formula & symmetry & method & remark & atomic volume [Å^3/atom] & observed \\
\hline
Ti₂RhPtCu₂Al₂ & P4̄m2 & HSE06 & - & 14 & - \\
Sb₂GeO₅ & Cmc2₁ & MACE-MPA-0+D3(BJ) (machine-learned potential) & - & 14 & - \\
Sc₂ZrIn & I4/mmm & r2SCAN & - & 23 & - \\
FeNiGa₆ & Pmn2₁ & PBEsol & - & 15 & - \\
Y3NiIn2Ga3 & P-62m & PBEsol & - & 21 & - \\
germanium carbide (GeC) & P2/m & vdW-DF3-opt1 & - & 16 & - \\
Sc₃Pd₂Cu & P3̄m1 & MACE-MPA-0 (machine-learned potential) & - & 18 & - \\
Pb₃Se₂Br₂ & P1̄ & PBEsol & - & 33 & - \\
YNbO4 & P2/c & PBEsol & - & 12 & YNbO4 (C2/c): volume 12.22 Å³/atom (diffraction) \\
Ru₄FeIr₄ & I4/mmm & r2SCAN & doubtful & 14 & - \\
TaNb₂Mn₃ & P4/mmm & r2SCAN & - & 14 & - \\
In3Ga5As7Sb & Pm & PBEsol & - & 26 & - \\
Sn₂Ge₂SeTe₃ & P1̄ & SevenNet-0 (machine-learned potential) & - & 29 & - \\
TiRhCu₄ & F4̄3m & PBEsol & - & 12 & - \\
Ba₂SrB₂O₆ & C2/m & HSE06 & - & 15 & - \\
Sr4TeS3 & Pm-3m & PBEsol & - & 29 & - \\